Computed values

1. Cd2Li5 (R-3m): PW91 density of states within about 0.2 eV of the Fermi level 0.440 states/eV per atom
2. AuY (Pm-3m), using the YCu cell parameters: PBEsol density of states within about 0.2 eV of the Fermi level 0.630 states/eV per atom, mean Fermi velocity 6.281 10⁵ m/s, shear modulus (Hill average) 40.29 GPa, Young's modulus (Hill average) 111.0 GPa, elastic constant C11 183.1 GPa, elastic constant C12 133.9 GPa
3. B2 CuY, using the YAg cell parameters: LDA density of states within about 0.2 eV of the Fermi level 0.622 states/eV per atom, mean Fermi velocity 5.524 10⁵ m/s
4. PbAu3 (Pm-3m): PBEsol density of states within about 0.2 eV of the Fermi level 0.324 states/eV per atom, mean Fermi velocity 8.835 10⁵ m/s, shear modulus (Hill average) 6.10 GPa, Young's modulus (Hill average) 17.96 GPa, elastic constant C11 121.9 GPa, elastic constant C12 107.0 GPa
5. AgCuAl3 (P3m1): PBEsol density of states within about 0.2 eV of the Fermi level 0.288 states/eV per atom, shear modulus (Hill average) 29.46 GPa, Young's modulus (Hill average) 80.57 GPa, elastic constant C11 159.7 GPa, elastic constant C12 87.99 GPa, elastic constant C13 57.23 GPa
6. AlMgSi (P4/nmm): PBE+D3(BJ) density of states within about 0.2 eV of the Fermi level 0.357 states/eV per atom
7. φ-In2Ag, at a pressure of 2 GPa: PBEsol density of states within about 0.2 eV of the Fermi level 0.381 states/eV per atom, Drude plasma energy (mean over directions) 8.292 eV, Drude plasma energy (in the basal plane) 8.415 eV, Drude plasma energy (along c) 8.039 eV, resistivity times mean free path, ρλ (mean over directions) 9.215 10⁻¹⁶ Ω m², resistivity times mean free path, ρλ (in the basal plane) 9.043 10⁻¹⁶ Ω m²
8. YNi2Si2 (I4/mmm): PBEsol density of states within about 0.2 eV of the Fermi level 0.616 states/eV per atom, shear modulus (Hill average) 76.98 GPa, Young's modulus (Hill average) 196.9 GPa, elastic constant C11 252.3 GPa, elastic constant C12 73.43 GPa, elastic constant C13 111.6 GPa
9. C15 Ir2Y: PBEsol density of states within about 0.2 eV of the Fermi level 0.606 states/eV per atom, Drude plasma energy (mean over directions) 2.485 eV, resistivity times mean free path, ρλ (mean over directions) 25.03 10⁻¹⁶ Ω m²
10. Ti2Li (P63/mmc): PBE density of states within about 0.2 eV of the Fermi level 1.475 states/eV per atom, spin polarisation near the Fermi level -1.91 %, largest spin moment on one atom 0.446 μB
11. InAuPdSb (P3m1): PBE density of states within about 0.2 eV of the Fermi level 0.360 states/eV per atom, mean Fermi velocity 8.251 10⁵ m/s
12. C54 TiSi2 (Fddd), +0.75% uniaxial strain along [010]: LDA density of states within about 0.2 eV of the Fermi level 0.355 states/eV per atom, energy relative to the unstrained cell 0.802 meV/atom, uniaxial stress, positive in tension 2.452 GPa
13. hcp Ag (P63/mmc), at 3 GPa: r²SCAN density of states within about 0.2 eV of the Fermi level 0.263 states/eV per atom, mean Fermi velocity 14.26 10⁵ m/s, Drude plasma energy (mean over directions) 9.373 eV, Drude plasma energy (in the basal plane) 9.398 eV, Drude plasma energy (along c) 9.323 eV, resistivity times mean free path, ρλ (mean over directions) 8.278 10⁻¹⁶ Ω m²; vs expt.: Ag (Fm-3m) at ambient pressure: plasma energy 8.9 eV (Drude fit to optical data), plasma energy 9.01 eV, plasma energy 9.02 eV (Drude fit to optical data)
14. VTa2CN2 (Amm2): PBEsol density of states within about 0.2 eV of the Fermi level 0.206 states/eV per atom, shear modulus (Hill average) 174.2 GPa, Young's modulus (Hill average) 440.4 GPa, Drude plasma energy (mean over directions) 3.535 eV, resistivity times mean free path, ρλ (mean over directions) 20.45 10⁻¹⁶ Ω m², Poisson's ratio (Hill average) 0.264
15. Ge2SiC (P-4m2), +3% (001) biaxial strain: PBE density of states within about 0.2 eV of the Fermi level 0.062 states/eV per atom, energy relative to the unstrained cell 17.11 meV/atom, mean in-plane stress, positive in tension 5.232 GPa
16. Ga2PtLi (Fm-3m): PBEsol density of states within about 0.2 eV of the Fermi level 0.226 states/eV per atom, mean Fermi velocity 10.74 10⁵ m/s, shear modulus (Hill average) 37.11 GPa, Young's modulus (Hill average) 100.8 GPa, elastic constant C11 136.4 GPa, elastic constant C12 110.1 GPa